First-principles data

BaO4S in Cmcm was studied in PET-MAD-S 1.6 (machine-learned potential), where its volume equals 17 Å³ per atom. Experimentally, BaO4S (Pnma) has a volume of 14.45 Å³/atom (diffraction).
anatase O2Ti in I4_1/amd was studied in PBE0, where its volume equals 11 Å³ per atom. As measured, O2Ti (I41/amd) has a volume of 11.35 Å³/atom (298 K, diffraction).
CsInTe in P3m1 was studied in MS2, where its volume equals 44 Å³ per atom.
Pb7Sn3 in C2/m (ε_biax = -2% in the (001) plane) was studied in HSE, where its volume equals 29 Å³ per atom.
ordered GeS0.5Se0.25Te0.25 in I-4m2 (at 1.5 GPa) was studied in SevenNet-0 (machine-learned potential), where its volume equals 22 Å³ per atom.
Within GGA-PBEsol, ordered Hf2Ta0.5Nb0.5C3 in C2/m is found to have a volume of 12 Å³ per atom.
Within HSEsol, NiGaO3 in P63/mmc (-0.5% biaxial strain in the (11-20) plane) is found to have a volume of 10 Å³ per atom.
ordered AuIn0.5Al1.5 in P-4m2 was studied in optB88-vdW, where its volume equals 20 Å³ per atom.
Within r²SCAN+rVV10, LaLuNb2O8 in Cm is found to have a volume of 13 Å³ per atom.
Within GGA-PBEsol, B4Ta3Zr in Pmm2 is found to have a volume of 12 Å³ per atom.
Within AM05, AgTlGeBr6 in P312 is found to have a volume of 33 Å³ per atom.
Within WC, AsNb3 in Pm-3n is found to have a volume of 16 Å³ per atom. In experiments on AsNb3 (P42/n), the volume is 17.22 Å³/atom (diffraction).
Within HSE12s, Pt2SnY2 in Immm is found to have a volume of 22 Å³ per atom.
ordered In0.25Ga0.75Sb0.5As0.5 in Pmm2 was studied in SevenNet-0 (machine-learned potential), where its volume equals 28 Å³ per atom.
Ba2CaAu in P4/mmm was studied in DFT-LDA, where its volume equals 36 Å³ per atom.
Within r²SCAN+SOC, ZrTaNb4N6 in P-6m2 is found to have a volume of 11 Å³ per atom.
Within HISS, AgInTi in F-43m is found to have a volume of 21 Å³ per atom.
Within r²SCAN, BeZnS2 in Pmc21 is found to have a volume of 17 Å³ per atom.
Ag3BiTe4 in I4/mmm was studied in r²SCAN, where its volume equals 27 Å³ per atom.
Within HSE, NbSi5C4Ge2 in P3m1 is found to have a volume of 14 Å³ per atom.
Co2PtPd in P4/mmm was studied in HSE (remark: doubtful: the cell isn't fully relaxed), where its volume equals 14 Å³ per atom.
ordered In1.5Ga0.5Te3 in R3 was studied in r²SCAN+D3(BJ)-ATM, where its volume equals 31 Å³ per atom.
Within r²SCAN+rVV10, Cl6PbTl2 in P-3m1 (remark: doubtful: it relaxed to a cell whose proportions differ from the given one's by over 8%) is found to have a volume of 27 Å³ per atom.
β-Cu2HgI4 (+1.5% uniaxial deformation along [001]) was studied in GGA-PBEsol, where its volume equals 32 Å³ per atom. When unstrained Cu2HgI4 (I-42m) is measured, the volume is 32.45 Å³/atom (diffraction).